Computed values

Hf4Mo [R-3m, rhombohedral] | WC | volume: 20.0 Å³/atom
CZTS [C2, monoclinic] | PET-MAD-S 1.6 (machine-learned potential) | volume: 19.9 Å³/atom [expt.: Cu2ZnSnS4 (I-4): volume = 20.02 Å³/atom (293 K, diffraction)]
cesium manganese bromide [P6_3/mmc, hexagonal], (0001)-plane biaxial strain: +1% | PBEsol+U (remark: not the ground state) | volume: 32.9 Å³/atom [expt.: unstrained CsMnBr3 (P63/mmc): volume = 32.76 Å³/atom (diffraction)]
Au2CuSn4 [C2/m, monoclinic] | PBEsol | volume: 22.0 Å³/atom
Ag4SnGeSe2Te4 [Cm, monoclinic] | PET-MAD-S 1.6 (machine-learned potential) | volume: 30.5 Å³/atom
Ba5Hf4O13 [I4/mmm, tetragonal], uniaxial strain ∥ [001]: +2% | r2SCAN | volume: 15.3 Å³/atom
wurtzite MgTe [P63mc] | HSE06 | volume: 33.7 Å³/atom [expt.: volume = 32.42 Å³/atom (diffraction)]
La3Zn4Sn2 [C2/m] | r2SCAN | volume: 25.4 Å³/atom
Zr6CrAs2 [P-62m, hexagonal], under 15 GPa | r2SCAN | volume: 17.8 Å³/atom
NbS [P-6m2] | SCAN | volume: 15.8 Å³/atom [expt.: volume = 15.55 Å³/atom (diffraction)]
Zr2CoNi3Ge3 [Amm2, orthorhombic], (001)-plane biaxial strain: +2% | PET-OMat-S (machine-learned potential) | volume: 14.8 Å³/atom
Hf5ZrSn2Ge [Amm2, orthorhombic], uniaxial strain ∥ [010]: +2.4% | r2SCAN | volume: 21.4 Å³/atom